| Compound | Symmetry | System | measured | Method | Remark | Result |
|---|---|---|---|---|---|---|
| Au | Fm-3m | +1.5% uniaxial strain along [111], other dimensions held | unstrained Au (Fm-3m): plasma energy 9.03 eV (Drude fit by eye to infrared optical constants), plasma energy 8.7 eV, plasma energy 9 eV (Drude, interband term separate) | DFT (r2SCAN) | - | density of states N(E) averaged over approximately E_F ± 0.2 eV 0.273 states/eV per atom; average electron speed at the Fermi level 14.20 10⁵ m/s; orientationally averaged unscreened plasma frequency 9.114 eV; basal-plane Drude plasma energy ħω_p 9.135 eV; Drude plasma frequency for light polarized along c 9.073 eV; direction-averaged ρλ 8.535 10⁻¹⁶ Ω m² |
| AgIn | P4/nmm | - | - | hybrid DFT (HSE06) | doubtful | average electron speed at the Fermi level 10.82 10⁵ m/s |
| L21 FeCo2Ga | - | +1.6% biaxial strain in the (001) plane | - | PET-OMat-S (machine-learned potential) | - | strain energy per atom 3.948 meV per atom; average of the two in-plane principal stresses (tension taken as positive) 3.418 GPa |
| RbKBr2F2 | Cmcm | - | - | hybrid DFT (HSE06) | - | directional harmonic mean hole mass ⟨1/m_h*⟩⁻¹ 1.989 m_0; G_VRH 6.59 GPa; Young's modulus E in the Hill approximation 17.79 GPa; frequency of the highest optical mode at Γ in the computed cell 298.6 cm⁻¹; energy relative to the composition-weighted average of KBrF and RbBrF in their I4/mmm forms 4.217 meV per atom; polycrystalline Poisson's ratio ν (Hill average) 0.350 |
| Ni2Ga2Sn | P-3m1 | -3% biaxial strain in the (0001) plane | - | CHGNet 0.3.0 (machine-learned potential) | - | strain energy per atom 8.676 meV per atom; average of the two in-plane principal stresses (tension taken as positive) -1.675 GPa |
| HfIr | Cmmm | - | - | PET-OMat-S (machine-learned potential) | - | frequency of the highest optical mode at Γ in the computed cell 174.1 cm⁻¹ |
| BeMg3Te3S | Cm | - | - | vdW-DF3-opt2 | doubtful: it includes the strain energy of another functional's geometry | enthalpy of formation -0.91 eV/atom |
| Na2HgTe2 | I4/mmm | - | - | DFT-LDA | - | CBM effective mass 0.22 m_0 |